crystal & symmetry & measured & method & average volume per atom [Å^3/atom] \\
\hline
MoO$_2$Rb$_2$S$_2$ & C2/c & - & r2SCAN & 25.8 \\
Nb2MoCo & Fm-3m & - & r2SCAN & 15.7 \\
Al$_3$BP$_4$ & Cm & - & PET-MAD-S 1.6 (machine-learned potential) & 18.2 \\
AgCu$_3$O$_8$Sc$_4$ & Imm2 & - & r2SCAN & 13.1 \\
NTiZr & Pmn2$_1$ & - & MACE-MPA-0 (machine-learned potential) & 14.3 \\
LiNaO$_6$Ru$_2$ & C2 & - & N12 & 11.1 \\
NbRh$_2$Zn & I4/mmm & - & PBEsol & 14.3 \\
MoSSe$_3$W & Pm & - & rev-vdW-DF2 & 19.9 \\
La2PdAs & Cmcm & - & MACE-MPA-0 (machine-learned potential) & 28.2 \\
NbTe$_6$Ti$_2$ & C2/m & - & r2SCAN+D3(BJ) & 27.7 \\
Co$_2$Pt$_3$ & I4/mmm & - & PBEsol & 13.4 \\
F$_2$H$_3$K$_5$ & C2/m & - & PBEsol+D3 & 20.0 \\
La$_3$O$_6$Sc & Amm2 & - & r2SCAN+D3(BJ) & 15.6 \\
CoNb$_2$Si$_2$ & C2/m & - & PBEsol & 13.9 \\
AsBi$_3$Cl$_4$Te$_4$ & Cm & - & rVV10 & 32.2 \\
orthorhombic O$_3$SnSr & Pnma & volume 13.13 Å³/atom (diffraction) & rigid-ion Morse (force field) & 13.4 \\
YLu5Ru4Ni2 & I4/mmm & - & PBEsol & 17.7 \\
Cs6TaNbPo8 & P-43m & - & r2SCAN & 51.7 \\
AsCsKMg$_2$Sb & Imm2 & - & HSE06 & 32.7 \\
BaN$_3$Sr$_2$Ta & Amm2 & - & r2SCAN & 21.3 \\
CuCdHgAlS4 & I-4 & - & r2SCAN & 21.7 \\
GeMgN$_2$ & I$\bar{4}$2d & - & HSE06 & 11.7 \\
Al$_5$PdY$_3$ & P$\bar{6}$2m & - & PBEsol & 20.2 \\
Ba2TiSnO6 & Fm-3m & - & SevenNet-l3i5 (machine-learned potential) & 13.9 \\